[rev-vdW-DF2] WTe2 (tungsten(IV) telluride), sheet: lattice parameter along the a axis = 3.546 angstrom, average nearest-neighbor distance = 2.741 angstrom, z_max − z_min of the atomic positions = 3.644 angstrom
[DFT-r2SCAN] chalcopyrite zinc germanium diarsenide: ρ = 5.304 g/cc, average nearest-neighbor distance = 2.444 angstrom, lattice parameter along the a axis = 5.673 angstrom, cell length c = 11.20 angstrom, average distance between As and its 4 nearest neighbours = 2.446 angstrom; vs experimental value: density 5.29 g/cm³ (298 K, pycnometry), a = 5.67 Å (chalcopyrite, X-ray diffraction)
[SCAN] Sn2Si2CGe3 (space group Pmm2): enthalpy of formation = 0.28 eV per atom
[GFN1-xTB (tight binding)] wurtzite gallium monoarsenide (space group P63mc): atomic volume = 24.1 Å3/atom; vs experimental value: GaAs (F-43m): volume 22.59 Å³/atom (diffraction)